First-principles data

With PBEsol, we obtain for Sr2BiTaO6 (C2/m) (constrained to the Ba2BiTaO6 lattice) a hole mass (harmonic mean over directions) of 0.522 m_e. With PBEsol, we obtain for Co3Al4 (I4/mmm) (+0.75% biaxial strain in the (001) plane) a strain normal to the (001) plane of -0.859 %. In the lab, MgGeN2 (Pna21) shows a band gap of 4.28 eV (film, optical transmittance). Calculations on MgGeN2 (magnesium germanium nitride) (Cm) with HSE06 yield a theoretical smallest direct gap of 2.802 eV. Calculations on NiAg (Pmma) with rSCAN (remark: doubtful) yield a mean Fermi velocity of 2.718 10⁵ m/s.